compound	symmetry	system	functional	remark	result	lab value
Sc5Pt4Li	P4/mmm	-0.8% biaxial strain in the (001) plane	DFT (PBEsol)	-	cell volume per atom 17.6 Å^3/atom	-
Ni5Si	P-62m	+2.25% uniaxial strain along [11-20]	r2SCAN meta-GGA	-	⟨ε_⊥⟩ -0.732 %	-
SnInO3	P-31m	-	HSE06 hybrid DFT	-	electron effective mass m* 0.23 mₑ	-
AuMgBa	P-62m	-	SevenNet-0 (machine-learned potential)	doubtful: it relaxed to a cell whose proportions differ from the given one's by over 8%	Hill-averaged shear modulus G_H 8.19 GPa; E_VRH 22.36 GPa; elastic stiffness coefficient c11 31.59 GPa; elastic stiffness coefficient c12 22.12 GPa; elastic stiffness coefficient c13 26.95 GPa; elastic stiffness coefficient c33 42.88 GPa	-
CrLiTe2	P-3m1	-	r²SCAN0	-	net magnetic moment μ 0.75 μB/atom	-
La3TaS7	Cmcm	+2% biaxial strain in the (001) plane	DFT (PBEsol)	-	strain-induced change in total energy 7.577 meV per atom; direction-averaged in-plane stress σ_ip (positive for tension) 2.763 GPa	-
Ga3InAsSb3	Amm2	-	MACE-MPA-0 (machine-learned potential)	-	compression modulus 47 GPa	-
fcc Ir	Fm-3m	-3% biaxial strain in the (110) plane	rMS-RPBEl	-	calculated E_gap 0.00 eV	unstrained Ir (Fm-3m): band gap = 0 eV (a metal, no gap)
PbFeBe4	F-43m	-	DFT (PBEsol)	-	lowest zone-centre optic mode frequency (negative when imaginary) 158.1 cm-1	-
FeScC2	Amm2	-	SevenNet-0 (machine-learned potential)	-	cell volume per atom 10.8 Å^3/atom	-
NaLaZr2O6	R3	-1.5% uniaxial strain along [1-100]	r2SCAN meta-GGA	-	electron effective mass m* 1.42 mₑ	-
Sc10Sb3P5Te2	Amm2	-	r²SCAN-L	-	DOS within ~0.4 eV of E_F 0.276 states/eV per atom	-